{"formula": "ScSbSe₃", "case": "two-dimensional (2D) nanosheet, biaxial in-plane strain ε = +0.8%", "xc": "GGA-PBEsol", "remark": "without LO-TO splitting", "highest Γ-point phonon frequency [cm^-1]": 270}
{"formula": "Al₃BNP₃", "sg": "No. 8", "xc": "PET-MAD-S 1.6 (machine-learned potential)", "remark": "without LO-TO splitting", "highest Γ-point phonon frequency [cm^-1]": 682}
{"formula": "K₂CdSiS₄", "sg": "No. 121", "case": "constrained to the Ag₂CdSiS₄ lattice", "xc": "LC-ωPBE", "calculated energy band gap [eV]": 8.29}
{"formula": "Sr3CdSb2O9", "sg": "P-3m1", "xc": "GGA-PBEsol", "E_f [eV atom⁻¹]": -2.11}
{"formula": "Ca2LiGa3Al4", "sg": "P-4m2", "xc": "mBEEF", "near-Fermi-level density of states (DOS, window half-width ≈ 0.2 eV) [states/eV per atom]": 0.215}
{"formula": "Ba₅Sn", "sg": "No. 123", "case": "constrained to the Ba₅Ga lattice", "xc": "TPSS", "remark": "doubtful", "near-Fermi-level density of states (DOS, window half-width ≈ 0.2 eV) [states/eV per atom]": 1.509}
{"formula": "Hf₆NiBi₂", "sg": "No. 189", "xc": "GGA-PBEsol", "calculated energy band gap [eV]": 0.00}
{"formula": "SrLiBi", "sg": "No. 187", "xc": "GGA-PBEsol", "second-order elastic constant C33 [GPa]": 63.91, "second-order elastic constant C44 [GPa]": 14.13, "Voigt-Reuss-Hill Poisson ratio ν_VRH": 0.217, "aggregate compressional wave velocity VP [km s⁻¹]": 3.211, "polycrystalline transverse sound velocity [km s⁻¹]": 1.930, "θD from elastic constants [K]": 205.8}
{"formula": "TiCr₂MnO₈", "sg": "No. 8", "xc": "HSE06 hybrid DFT", "remark": "doubtful: it includes the strain energy of another functional's geometry", "E_f [eV atom⁻¹]": -2.07}
{"formula": "TaNb2Mo8", "sg": "C2/m", "case": "+2% biaxial strain in the (001) plane", "xc": "HSE06 hybrid DFT", "calculated energy band gap [eV]": 0.00}
{"formula": "CoPt₇", "sg": "No. 225", "case": "(001) biaxial strain, ε = +1%", "xc": "r2SCAN meta-GGA", "atomic volume [Å3/atom]": 15.1}
{"formula": "CaIrO3-type alumina", "sg": "No. 63", "case": "under 1.5 GPa pressure", "xc": "r2SCAN meta-GGA", "atomic volume [Å3/atom]": 8.1, "expt.": "Al2O3 (R-3c) at ambient pressure: volume 8.47 Å³/atom (diffraction)"}
{"formula": "Sn₄GeSi₃", "sg": "No. 8", "case": "(001) biaxial strain, ε = -0.8%", "xc": "SevenNet-0 (machine-learned potential)", "atomic volume [Å3/atom]": 27.9}
{"formula": "Al₂InGaSe₂S₂", "sg": "No. 1", "xc": "HSE06+D3", "calculated energy band gap [eV]": 2.33}
{"formula": "MnPd₄Ag", "sg": "No. 2", "xc": "HSE06 hybrid DFT", "near-Fermi-level density of states (DOS, window half-width ≈ 0.4 eV) [states/eV per atom]": 0.343, "largest local magnetic moment (spin contribution) [μB]": 4.469}
{"formula": "TiPt₂S₅Se", "sg": "No. 156", "case": "(0001) biaxial strain, ε = +1%", "xc": "rev-vdW-DF2", "near-Fermi-level density of states (DOS, window half-width ≈ 0.2 eV) [states/eV per atom]": 0.164, "E(ε) − E(0) [meV/atom]": 1.967, "average in-plane stress (σxx + σyy)/2 (tensile > 0) [GPa]": 1.689}